Compound	Symmetry	System	Method	Average volume per atom [Å^3/atom]	lab value
antifluorite Li₂Te	-	-	PET-OMAD-S (machine-learned potential)	22.3	volume 22.93 Å³/atom (diffraction)
D022 VNi3	I4/mmm	-	DFT-LDA	10.4	volume 11.14 Å³/atom (diffraction)
zinc-blende AlP	No. 216	-1% biaxial strain in the (001) plane	revPBE+D3	20.2	-
MoTiGe₂Si₂	No. 22	-	PET-MAD-S 1.6 (machine-learned potential)	14.4	-
wurtzite BP	P63mc	-	PET-OMat-S (machine-learned potential)	11.8	BP (F-43m): volume 11.68 Å³/atom (diffraction)
CuAu-ordered GaAs₀.₅P₀.₅	No. 115	-	GFN1-xTB (tight binding)	23.2	-
rutile SnO₂	No. 136	-1% biaxial strain in the (001) plane	CHGNet 0.3.0 (machine-learned potential)	12.4	unstrained SnO2 (P42/mnm): volume 11.97 Å³/atom (diffraction)
antifluorite Na₂S	-	-	rVV10	23.0	volume 23.39 Å³/atom (diffraction)
RuMg	No. 187	-	GGA-PBEsol	15.0	-
Ti₂Ga	No. 194	-3% biaxial strain in the (0001) plane	GGA-PBEsol	14.9	unstrained Ti2Ga (P63/mmc): volume 16.15 Å³/atom (diffraction)
K₂S	No. 225	at 8 GPa	r2SCAN+D3(BJ)	26.2	K2S (Fm-3m) at ambient pressure: volume 33.65 Å³/atom (diffraction)
KSe₃Br	No. 160	-	PBEsol+D3(BJ)	30.6	-
B₂AsSb	No. 115	-	GGA-PBE	16.1	-
Nb₄Ru₂CN	No. 164	-	RPBE	14.2	-
tetragonal SrC₂	-	+2% uniaxial strain along [110]	GGA-PBE	19.6	unstrained SrC2 (I4/mmm): volume 19.09 Å³/atom (diffraction)
RhAl₃	No. 221	-	PW91	14.6	-